DFT results

Ti2GaB3 [Imm2, No. 44]
functional: PBEsol
remark: doubtful: the cell and its end members may not have kept one structure
mixing energy relative to TiB2 and TiGa2 in the P6/mmm structure: 319.6 meV atom⁻¹

Cd5MgSe3Te3 [P3m1, No. 156]
functional: r2SCAN
remark: doubtful
lattice contribution to the thermal conductivity normal to the c axis at 300 K: 4.263 W/mK

Li2PtH6 [Fm-3m], +3.6% biaxial strain in the (001) plane
functional: optB88-vdW
strain energy: 4.542 meV atom⁻¹
average in-plane stress (tensile positive): 2.298 GPa

L12 Pt3In [Pm-3m, No. 221], +1.5% uniaxial deformation along [111]
functional: HSE06
average volume per atom: 16.2 Å3/atom
measured: unstrained Pt3In (Pm-3m): volume = 15.86 Å³/atom (diffraction)

chalcopyrite MgGeAs2, at 2 gigapascals
functional: PET-MAD-S 1.6+D3(BJ) (machine-learned potential)
frequency of the lowest Γ-point optical mode (negative values denote imaginary frequencies): 73.19 cm^-1

Ba2AgAuO4 [C2/m, No. 12]
functional: PBEsol
remark: doubtful
mean clamped-ion dielectric constant: 6.040
isotropically averaged refractive index n(λ → ∞): 2.458

Ca3In2Ge [Cmmm, No. 65]
functional: HSE06
frequency of the lowest Γ-point optical mode (negative values denote imaginary frequencies): 58.12 cm^-1

CaAu2In [P4/mmm]
functional: HSE06
elastic Debye temperature θD: 177.8 K